{"formula": "alpha-Zr", "sg": "P63/mmc", "xc": "r2SCAN+rVV10", "cohesive energy [eV/atom]": 5.97, "measured": "cohesive energy 6.25 eV per atom (tabulated as surface binding energy, taken equal to cohesive energy)"}
{"formula": "1T-TiSe2", "xc": "r2SCAN0", "stiffness matrix element C33 [GPa]": 17.5, "stiffness matrix element C44 [GPa]": 6.7, "stiffness matrix element C66 [GPa]": 51.6, "measured": "C33 39 GPa (trigonal, single crystal, inelastic neutron scattering), C44 14.3 GPa (trigonal, single crystal, inelastic neutron scattering), C66 39 GPa (trigonal, single crystal, inelastic neutron scattering)"}
{"formula": "delafossite CoPdO2", "sg": "R-3m, no. 166", "xc": "revPBE", "ΔH_f [eV/atom]": -0.71}
{"formula": "Er", "sg": "P6_3/mmc, no. 194", "xc": "vdW-DF2", "cell volume per atom [Å³/atom]": 32.0, "measured": "volume 30.50 Å³/atom (43 K, diffraction)"}
{"formula": "Na7Co2O6", "sg": "C2/c, no. 15", "xc": "optB86b-vdW", "spin moment of cobalt [μ_B]": 2.35, "spin moment of oxygen [μ_B]": 0.27}
{"formula": "Bi3(TeO6)(BO3)", "sg": "P6_3, no. 173", "xc": "PBE0", "cell volume per atom [Å³/atom]": 14.2, "measured": "volume 13.97 Å³/atom (293 K, diffraction)"}
{"formula": "MoBr3", "sg": "Pmmn, no. 59", "xc": "revTPSS", "remark": "it relaxed far from the starting structure", "ΔH_f [eV/atom]": -0.61, "measured": "MoBr3 (phase not stated): formation enthalpy -284 kJ/mol (298 K)"}
{"formula": "tetragonal USi2", "xc": "r2SCAN0", "cell volume per atom [Å³/atom]": 19.2, "measured": "volume 18.14 Å³/atom (diffraction)"}
{"formula": "BaMnF4", "sg": "Cmc2_1, no. 36", "xc": "vdW-DF3-opt2", "cell volume per atom [Å³/atom]": 15.7, "measured": "volume 16.13 Å³/atom (296 K, diffraction)"}
{"formula": "Heusler Rh2MnGe", "sg": "Fm-3m", "xc": "DFT-r2SCAN", "cohesive energy [eV/atom]": 5.08}
{"formula": "Bi2Ge3O9", "sg": "P6_3/m, no. 176", "xc": "HSE06, corrected for spin-orbit coupling", "computed direct gap E_g^dir [eV]": 4.53}
{"formula": "CuAl2-type FeGe2", "xc": "AM05", "ΔH_f [eV/atom]": -0.16}
{"formula": "YCu", "sg": "Pm-3m", "xc": "DFT-HSE06", "cell volume per atom [Å³/atom]": 21.3}
{"formula": "fluorite-type YH2", "xc": "MS2", "unit cell dimension a [Å]": 5.188, "measured": "a = 5.2 Å (fluorite)"}
{"formula": "Sc2Co", "sg": "I4/mcm", "xc": "vdW-DF-cx", "ΔH_f [eV/atom]": -0.26, "measured": "formation enthalpy -80.09 kJ/mol (powder, direct synthesis calorimetry)"}
{"formula": "orthorhombic LiBH4", "xc": "HSEsol", "computed direct gap E_g^dir [eV]": 8.26}